According to r2SCAN meta-GGA, the (110) face of monoclinic Ca5Si2N6 (space group C2/c) has a surface energy of 1.18 J/m^2.
At the r2SCAN meta-GGA level, the (001) face of monoclinic U2Pt3Al (space group C2/m) shows a surface energy of 1.35 J/m^2.
According to r2SCAN+U, the (110) face of orthorhombic CoTi2O5 (space group Cmcm) (on: cation) has an adsorption energy of H2O at a cation site of -0.93 eV, an adsorption energy of NH3 at a cation site of -1.09 eV and a relative energy of adsorption ΔEad(H2O) − ΔEad(NH3) at a surface metal or metalloid ion of 0.15 eV.
According to r2SCAN meta-GGA, the (130) face of orthorhombic TaSb3O7 (space group C222_1) (remark: perhaps lowered by a distortion) has a surface energy of 0.07 J/m^2.
According to r2SCAN meta-GGA, monoclinic InTe3 (space group P2_1/m) has a net magnetic moment μ of 0.00 Bohr magnetons per atom.
According to r2SCANh, triclinic Ca32Ti7NbN32 (space group P1) has a computed electronic band gap of 0.63 eV.
At the r2SCAN meta-GGA level, the (130) face of orthorhombic Sr2Cu3Sn5 (space group Ibam) shows a workfunction of 3.63 eV.
According to r2SCAN+rVV10, the (211) surface of Nb3Te (space group Pm-3n) has a workfunction of 3.81 eV.
In the lab, HgTe (F-43m) shows a band gap of 0 eV (a semimetal, at an unstated temperature) and a density of 8.079 g/cm³ (single crystal, 290 K). In the lab, HgTe (phase not stated) shows a band gap of 0.0 eV (zero-gap material). At the HSE06+D3 level, wurtzite HgTe (space group P6_3mc) shows a computed smallest direct band-gap energy Eg,dir of 0.09 eV, a computed Eg^SOC of 0.00 eV, a calculated density of 8.14 g/cm^3 and an energy relative to competing phases of 8 meV atom⁻¹.
At the r2SCAN meta-GGA level, BaAu5Sn2 (space group Immm) shows an atomic volume of 23.5 Å^3/atom.
At the r2SCAN+rVV10 level, rhombohedral In3Se (space group R-3m) shows a modulus of rigidity (G) of 20 GPa and a Young's modulus of elasticity of 51 GPa.
At the r2SCAN meta-GGA level, monoclinic Sc5SbTe5 (space group C2/m) shows a formation energy of -1.36 eV per atom.
In the lab, LaPO4 (P21/c) shows a volume of 12.74 Å³/atom (diffraction). At the r2SCAN meta-GGA level, LaPO4 (space group P21/c) shows an atomic volume of 12.8 Å^3/atom.
According to r2SCAN+rVV10, tetragonal Sn5SbTe4 (space group I4/m) has a formation energy of -0.21 eV per atom.
At the HSE06 hybrid DFT level, monoclinic Gd4Ga2O9 (space group P2_1/c) shows a computed electronic band gap of 5.23 eV.
According to r2SCAN+rVV10, the (001) surface of Sr8P5F (space group P1) has a surface energy of 0.72 J/m^2.
According to r2SCAN meta-GGA, the (111) face of orthorhombic Cu2Se3 (space group Fdd2) has a surface energy of 0.09 J/m^2.
At the r2SCAN meta-GGA level, tetragonal SrRu2Ge2 (space group I4/mmm) shows a net magnetic moment μ of 0.00 Bohr magnetons per atom.
At the r2SCAN meta-GGA level, monoclinic Sr7Al12HfO24Se2 (space group Cm) shows a compression modulus of 73 GPa.
At the HSEsol level, Cu2InAlTe4 (space group I-4) shows a net magnetic moment μ of 0.00 Bohr magnetons per atom.
At the r2SCAN meta-GGA level, Sr2LaBiO6 (space group P21/c) shows a self-trapping energy of the electron polaron of 0.56 eV, an electron polaron level depth (E_CBM − ε_pol) of 1.56 eV and a depth of the self-trapped electron level on Bi of 1.56 eV.
According to r2SCAN meta-GGA, the (101) face of monoclinic La2Cu7Al3 (space group P2/m) has a surface energy of 1.33 J/m^2.
According to r2SCAN meta-GGA, tetragonal TiSnO4 (space group P-42_1m) has a calculated density of 5.67 g/cm^3, an energy relative to competing phases of 43 meV atom⁻¹ and a cohesion energy of 5.75 eV per atom.
According to r2SCAN meta-GGA, the (40-1) face of monoclinic CaCu2Sn2 (space group C2/m) has a workfunction of 3.83 eV.